First-principles data

HSE06 gives Na7Lu8PdS16 (C2/m) a largest site-resolved magnetic moment of 0.73 μB, a magnetization of 0.02 T and a min(E_non-FM) − E_FM of 0.0 meV per magnetic atom.
r2SCAN+rVV10 predicts that nickel has a largest site-resolved magnetic moment of 0.81 μB, a magnetization of 0.83 T, a magnitude of the spin polarization at the Fermi level of 76 % and a min(E_non-FM) − E_FM of 92 meV per magnetic atom. Experimentally, it has an ordered moment of 0.62 μB (for Ni, neutron scattering) and a saturation magnetisation of 0.641 T.
r²SCAN predicts that Ca₁₅PdS₁₆ (Im-3m, no. 229) has a largest site-resolved magnetic moment of 1.09 μB, a magnetization of 0.00 T and a min(E_non-FM) − E_FM of -6 meV per magnetic atom.